First-principles data

PBE+D3(BJ) predicts that molybdenum rhenium sulfide (MoReS4) (space group P-3m1, trigonal) has a volume of 17.0 Å³ per atom.

RPBE+SOC predicts that Si5C4Ge (space group P3m1, trigonal) (under an applied pressure of 16 GPa) has a volume of 11.3 Å³ per atom.

PBEsol gives TiSiC2 (space group P3m1, trigonal) a volume of 11.6 Å³ per atom.

PBEsol predicts that CdZnSn2O6 (space group R3) (+1% biaxial strain in the (10-10) plane) has a volume of 12.3 Å³ per atom.

r2SCAN gives LiIn2Sn intermetallic (space group Fm-3m, cubic) a volume of 24.9 Å³ per atom.

PBE predicts that Hf3Co2Si3 (space group Cmcm) has a volume of 15.2 Å³ per atom.

r2SCAN gives Cu3Au-type Cu3Pd ((111)-plane biaxial strain: +1%) a volume of 12.5 Å³ per atom. As measured, unstrained Cu3Pd (Pm-3m) has a volume of 12.56 Å³/atom (diffraction).

r2SCAN gives MoBC (space group P-6m2, hexagonal) (remark: doubtful: it relaxed to a cell whose proportions differ from the given one's by over 8%) a volume of 9.0 Å³ per atom.